First-principles data

AM05 run on cubic Al1 Te1 (space group Fm3̄m) finished: volume = 24.2 Å³ per atom
BEEF-vdW run on monoclinic Bi1 Li2 Te4 Y1 (space group P2/m) finished: volume = 29.9 Å³ per atom
GGA-PBEsol run on orthorhombic Cr1 Nb3 V2 (space group Cmmm), +2.4% biaxial strain in the (001) plane finished: volume = 15.3 Å³ per atom
SCAN+rVV10 run on Re4S3Se5 (space group P3m1) finished: volume = 20.0 Å³ per atom
MS-PBEl run on TiOs2Ge (space group Fm-3m) finished: volume = 14.0 Å³ per atom
r2SCAN+rVV10 run on orthorhombic S1 Se1 Zr3 (space group Cmcm) finished: volume = 20.5 Å³ per atom
GGA-PBEsol run on hexagonal Al1 Pt1 Sr1 (space group P6̄2m) finished: volume = 21.2 Å³ per atom
optB88-vdW run on Sr2SSe (space group R-3m) finished: volume = 29.1 Å³ per atom
GGA-PBEsol run on monoclinic Nb2 Ta1 (space group C2/m), +1% uniaxial strain along [100] (remark: doubtful: it relaxed to a cell whose proportions differ from the given one's by over 8%) finished: volume = 17.6 Å³ per atom
BLYP run on chalcopyrite MgSiP₂, -1% uniaxial strain along [110] finished: volume = 21.9 Å³ per atom; vs observed: unstrained MgSiP2 (I-42d): volume 20.65 Å³/atom (diffraction)
optPBE-vdW run on InSn (space group P4/mmm) finished: volume = 28.6 Å³ per atom
PET-OMAD-S (machine-learned potential) run on Al2PAs (space group Pmc21) finished: volume = 21.6 Å³ per atom